First-principles data

When MnIr₇ in Fm3̄m is calculated with DFT-r2SCAN, the maximum local spin magnetic moment μ_spin within a sphere is 3.65 μB. When Ti₂Cr₄Si₅ in Ibam is calculated with DFT-r2SCAN, the maximum local spin magnetic moment μ_spin within a sphere is 1.24 μB and the energy of the lowest competing magnetic order relative to the lowest altermagnetic order is -35 meV per magnetic atom. When CeYbSe₃ in Cmcm is calculated with r2SCAN+rVV10, the maximum local spin magnetic moment μ_spin within a sphere is 0.74 μB. We ran DFT-r2SCAN on TaCo2Cu in I4/mmm and found that its maximum local spin magnetic moment μ_spin within a sphere is 1.37 μB. When Mg₃Rh₅ in Cmmm is calculated with DFT-r2SCAN, the maximum local spin magnetic moment μ_spin within a sphere is 0.57 μB. When Mn₃CP in Cmcm is calculated with DFT-r2SCAN, the maximum local spin magnetic moment μ_spin within a sphere is 2.58 μB and the energy of the lowest competing magnetic order relative to the lowest altermagnetic order is -77 meV per magnetic atom. We ran DFT-r2SCAN on Ti₆Nb₂V in C2/m and found that its maximum local spin magnetic moment μ_spin within a sphere is 2.01 μB. We ran DFT-r2SCAN on TiTaCo₂Ir₂Zn₂ in P4̄m2 and found that its maximum local spin magnetic moment μ_spin within a sphere is 1.36 μB and its energy of the lowest competing magnetic order relative to the lowest altermagnetic order is -3.6 meV per magnetic atom. We ran r2SCAN+U on SrCrF5 in C2/c and found that its maximum local spin magnetic moment μ_spin within a sphere is 2.37 μB, its average spin splitting in the highest 1 eV of occupied states is 0.010 eV, its mean spin-splitting energy over the first 1 eV of the unoccupied bands is 0.002 eV and its energy of the lowest competing magnetic order relative to the lowest altermagnetic order is 0.0 meV per magnetic atom. When TaFeNi in Imma is calculated with DFT-r2SCAN, the maximum local spin magnetic moment μ_spin within a sphere is 2.40 μB and the energy of the lowest competing magnetic order relative to the lowest altermagnetic order is -229 meV per magnetic atom. When CaCoB₁₄ in Imma is calculated with DFT-r2SCAN, the maximum local spin magnetic moment μ_spin within a sphere is 1.92 μB and the energy of the lowest competing magnetic order relative to the lowest altermagnetic order is -38 meV per magnetic atom. In the lab, RbVBr3 (P63cm) shows an ordered moment of 1.53 μB (for V, at a low temperature, by neutron scattering). We ran r2SCAN+U+rVV10 on RbVBr₃ in P6₃cm and found that its maximum local spin magnetic moment μ_spin within a sphere is 2.54 μB, its average spin splitting in the highest 1 eV of occupied states is 0.002 eV, its mean spin-splitting energy over the first 1 eV of the unoccupied bands is 0.007 eV and its energy of the lowest competing magnetic order relative to the lowest altermagnetic order is 0.0 meV per magnetic atom. When Ag₂CoGaF₇ in Imma is calculated with r2SCAN+U, the maximum local spin magnetic moment μ_spin within a sphere is 2.63 μB, the average spin splitting in the highest 1 eV of occupied states is 0.014 eV, the mean spin-splitting energy over the first 1 eV of the unoccupied bands is 0.004 eV and the energy of the lowest competing magnetic order relative to the lowest altermagnetic order is 0.3 meV per magnetic atom. We ran r2SCAN+U on CrTiF6 in P-1 and found that its maximum local spin magnetic moment μ_spin within a sphere is 2.43 μB. When NiFe₃Sb₂(PO₄)₆ in R3 is calculated with r2SCAN+U, the maximum local spin magnetic moment μ_spin within a sphere is 4.02 μB. When FeRhIrPt in Pmmm is calculated with DFT-r2SCAN, the maximum local spin magnetic moment μ_spin within a sphere is 3.41 μB. When TiPd₅Zn₄ in P4/mmm is calculated with DFT-r2SCAN, the maximum local spin magnetic moment μ_spin within a sphere is 0.62 μB. We ran DFT-r2SCAN on Ta2FeCoIr2Zn2 in P-4m2 and found that its maximum local spin magnetic moment μ_spin within a sphere is 2.18 μB. We ran r2SCAN+rVV10 on Hg₂ReF₆ in P3̄1m and found that its maximum local spin magnetic moment μ_spin within a sphere is 0.79 μB. We ran r2SCAN+U on LaMnGaO₅ in Pbam and found that its maximum local spin magnetic moment μ_spin within a sphere is 2.62 μB and its energy of the lowest competing magnetic order relative to the lowest altermagnetic order is -3.2 meV per magnetic atom. We ran DFT-r2SCAN on LaYMn4Ge4 in P4/mmm and found that its maximum local spin magnetic moment μ_spin within a sphere is 3.61 μB and its energy of the lowest competing magnetic order relative to the lowest altermagnetic order is -28 meV per magnetic atom. We ran r2SCAN+U on FeNbO₃F in P2₁/m and found that its maximum local spin magnetic moment μ_spin within a sphere is 3.36 μB. When Hf₂FeGa₃ in P6₃/mmc is calculated with DFT-r2SCAN, the maximum local spin magnetic moment μ_spin within a sphere is 2.49 μB and the energy of the lowest competing magnetic order relative to the lowest altermagnetic order is -63 meV per magnetic atom. When Na₄Sc₃CrO₈ in R3̄m is calculated with r2SCAN+U, the maximum local spin magnetic moment μ_spin within a sphere is 2.50 μB.